Simulation summary

| Crystal | Space group | measured | Method | Calculated band gap [eV] |
|---|---|---|---|---|
| YB4 | P4/mbm | band gap = 0 eV (tetragonal, a metal, no gap) | r2SCAN+rVV10 | 0.00 |
| Sb4P3O16S | Cm | - | HSE06 | 1.86 |
| CaFe2O4-type strontium scandate | - | - | DD-r2SCANH with spin-orbit coupling | 6.18 |
| TaBa2N3 | C2/c | - | r2SCAN+rVV10 | 2.33 |
| ReSbO6 | R-3 | - | HSE06 | 3.06 |
| Bi8CuGa16S31 | P1 | - | HSE06 | 0.87 |
| Ti12Zr3RhBa16O48 | R3m | - | HSE06 | 1.67 |
| Zn8Cd7CaSe8S8 | P1 | - | G0W0 with spin-orbit coupling | 1.91 |
| BeAg2GeS4 | I-4 | - | HSE06 | 2.66 |
| TiHfN2 | P4/mmm | - | HSE06 | 0.00 |
| bismuth nickel oxide (BiNiO3) | P-1 | band gap = 1.1 eV (triclinic distorted perovskite, powder, soft X-ray emission and absorption) | r2SCAN+U | 0.89 |
| monoclinic bismuth scandium oxide | - | - | G0W0 with spin-orbit coupling | 3.92 |
| GaSiTe | R-3m | - | HSE06 | 1.17 |
| AuAgTeS3 | P21/c | - | r2SCANh | 1.73 |
| ZnCd4S5 | Cmc21 | - | HSE06 | 2.37 |
| Ca(N3)2 | Fddd | - | evGW0 | 7.09 |
| ThGeN | P21/m | - | HSE06 | 0.00 |
| AlSiCN | Pmc21 | - | HSE06 | 2.85 |
| VZn8Cd16Mg7Se32 | P1 | - | HSE06 | 1.20 |
| CuBa2Ge2O7 | P-421m | - | r2SCAN | 1.43 |
| Sc4Ti3O12 | R-3 | - | HSE06 | 4.27 |
| Ni4Ta3 | I4/mmm | - | r2SCAN | 0.00 |
| Sn2Ga2O7 | P21/c | - | HSE06 | 3.28 |
| HeLu2Hf2O7 | Fd-3m | - | r2SCAN | 5.20 |